Simulation summary

Calculations on WFeCsCl7 [P42/mmc] with r2SCAN+rVV10 yield an E_f of -1.39 eV/atom.
With GGA-PBE, we obtain for ScY2B6 [P6/mmm] an E_f of -0.64 eV/atom.
Calculations on WBaRa2O6 [I4/m] with r2SCAN meta-GGA yield an E_f of -2.85 eV/atom.
With r2SCAN+rVV10, we obtain for chalcopyrite BeGeP2 an E_f of -0.34 eV/atom.
Calculations on ZnP2O6 [I-42m] with GGA-PBE yield an E_f of -2.02 eV/atom. In experiments on ZnP2O6 (phase not stated), the formation enthalpy is -497.9 kcal/mol, or -2.399 eV/atom (single crystal, 298.15 K).
With HSE06 hybrid DFT, we obtain for AcRbS2 [P63/mmc] an E_f of -2.07 eV/atom.
With r2SCAN meta-GGA, we obtain for NdH(BH4)2 [Cm] an E_f of -0.33 eV/atom.
With r2SCAN meta-GGA, we obtain for SrN6 [I41/amd] an E_f of -0.12 eV/atom. Measurements on SrN6 (Fddd) find a formation enthalpy of 7.193 kJ/mol, or 0.01065 eV/atom (thermochemical measurement).
Calculations on Ga3Co4Mn [Im-3m] with GGA-PBE yield an E_f of -0.22 eV/atom.
With r2SCAN meta-GGA, we obtain for CuTi2N [P63/mmc] an E_f of -0.99 eV/atom.
With r2SCAN+U, we obtain for Co8K7O16 [P4mm] an E_f of -1.36 eV/atom.
Calculations on MgAg2O4 [P2/m] with r2SCAN+rVV10 yield an E_f of -0.78 eV/atom.
With r2SCAN+rVV10, we obtain for MnRh2TeSe3 [Imm2] an E_f of -0.57 eV/atom.
With r2SCAN meta-GGA, we obtain for TiMg3SrN4 [Cm] an E_f of -1.23 eV/atom.
With GGA-PBE, we obtain for RhWB [Pnma] an E_f of -0.27 eV/atom.
Calculations on CaIn2As2 [R-3m] with GGA-PBE yield an E_f of -0.60 eV/atom.